VTiSSe₃ (space group Pm) / PBE / net spin moment: 0.17 μB/atom
InGaN₂ (space group P4̄m2), under biaxial strain of -1% in the (001) plane / PBE / cell parameter a: 3.346 Å / lattice parameter c: 4.896 Å / crystal density: 6.438 g/cc / mean NN distance: 2.034 Å / minimum first-shell distance around Ga: 1.992 Å / maximum distance from Ga to its first-shell neighbors: 1.992 Å
B2 AlCo (space group Pm-3m) / PBEsol / atomic volume: 11.2 Å3/atom
cubic KTaO₃ / PBEsol / atomic volume: 12.7 Å3/atom [experiment: volume = 12.69 Å³/atom (298 K, diffraction)]